Computed values

* rhombohedral CsGeBr3 (R3m, no. 160): hybrid DFT (HSE06) calculated energy band gap 2.12 eV
* In2Na2GeS6 (Cc, no. 9), at the r2SCAN+rVV10 geometry: HISS calculated energy band gap 3.87 eV [expt.: band gap = 3.17 eV (powder, 298 K, UV-vis diffuse reflectance)]
* YCd4O10B3 (Cm, no. 8), geometry optimized with r2SCAN: G0W0@PBE calculated energy band gap 4.00 eV
* InAlP2 (I-42d): DFT (r2SCAN) calculated energy band gap 2.00 eV [expt.: In0.5Al0.5P (zincblende random alloy, F-43m): smallest direct gap = 2.6 eV (film, low-temperature optical absorption)]
* tetragonal scheelite BiVO4 (I41/a): MS2 calculated energy band gap 2.29 eV
* KZn4(BO3)3 (P2/c): MS2 calculated energy band gap 3.11 eV
* zinc-blende CdTe, at the r2SCAN+rVV10 geometry: r2SCAN0 calculated energy band gap 2.47 eV [expt.: band gap = 1.5 eV (zinc blende)]
* europium selenide (EuSe2) (I4/mcm, no. 140): r2SCANh calculated energy band gap 0.81 eV
* hexagonal perovskite Ta4Ba5O15, geometry optimized with r2SCAN: G0W0@HSE06 calculated energy band gap 5.37 eV [expt.: band gap = 3.98 eV (powder, UV-vis diffuse reflectance)]
* magnesium indium sulfide (MgIn2S4) (Imma, no. 74), geometry optimized with r2SCAN: G0W0@PBE calculated energy band gap 1.99 eV
* chalcopyrite AlAgS2 (I-42d, no. 122), geometry optimized with r2SCAN: G0W0@r2SCAN calculated energy band gap 3.44 eV [expt.: band gap = 3.13 eV (single crystal, room-temperature gap)]
* cubic V2MnO4: r2SCAN0 calculated energy band gap 3.86 eV
* ilmenite-type TiMnO3, lattice parameters and atomic positions from r2SCAN+U: G0W0@r2SCAN with spin-orbit coupling calculated energy band gap 3.31 eV
* rubidium copper vanadium sulfide (Rb2CuVS4) (Fddd, no. 70): vdW-DF3-opt2 calculated energy band gap 1.25 eV
* spinel Fe2CdO4, lattice parameters and atomic positions from r2SCAN+U: G0W0@r2SCAN calculated energy band gap 2.83 eV [expt.: band gap = 2.3 eV (n-type)]
* B1 RbF, geometry optimized with r2SCAN: DD-r2SCANH with spin-orbit coupling calculated energy band gap 11.14 eV [expt.: band gap = 10.5 eV (rocksalt, 80 K, direct, Γ15(3/2)-Γ1 interband threshold, optical absorption)]
* zircon-type YbPO4: revPBE+D3 calculated energy band gap 0.00 eV
* scheelite YLiF4, geometry optimized with r2SCAN: G0W0@HSE06 calculated energy band gap 13.10 eV [expt.: band gap = 10.0 eV (scheelite)]
* hexagonal InGaO3 (P63/mmc), on the r2SCAN structure: hybrid DFT (HSE06) calculated energy band gap 3.27 eV [expt.: InGaO3 (β-Ga2O3 type, C2/m): band gap = 3.3 eV (approximate)]
* cesium gadolinium zinc telluride (CsGdZnTe3) (Cmcm, no. 63): optB86b-vdW calculated energy band gap 0.89 eV [expt.: band gap = 2.12 eV (orthorhombic, approximate)]
* rock-salt YN, geometry optimized with r2SCAN: HISS calculated energy band gap 1.63 eV [expt.: band gap = 1.5 eV]
* potassium copper niobium sulfide (K2CuNbS4) (Fddd, no. 70): hybrid DFT (HSE06) calculated energy band gap 3.06 eV
* monoclinic HfO2 (P21/c, no. 14), geometry optimized with r2SCAN: DD-RSH-CAM with spin-orbit coupling calculated energy band gap 6.77 eV [expt.: band gap = 5.7 eV (monoclinic)]
* CdNa2Ge2Se6 (Cc, no. 9), at the r2SCAN+rVV10 geometry: evGW0 calculated energy band gap 3.19 eV